First-principles data

Within mBEEF, GeCu2O4 (space group C2/c) is found to have a maximum site-projected spin moment of 0.685 μB. In the lab, GeCu2O4 (I41/amd) shows an ordered moment of 0.89 μB (for Cu, 2 K, neutron powder diffraction).

Within LDA+U, SrAgCrTe3 (space group P2_1/m) is found to have a maximum site-projected spin moment of 3.564 μB.

Within HSE06, the point defect Nb(Ca) in brownmillerite-type dicalcium aluminate (1 of 8 replaced) (remark: doubtful: two programs disagree under PBEsol) is found to have a maximum site-projected spin moment of 1.667 μB.

Within LDA+U, the (11-20) surface of MnPbTeO6 (space group P312) (10.2 Å film) (remark: not the ground state) is found to have a maximum site-projected spin moment of 3.012 μB.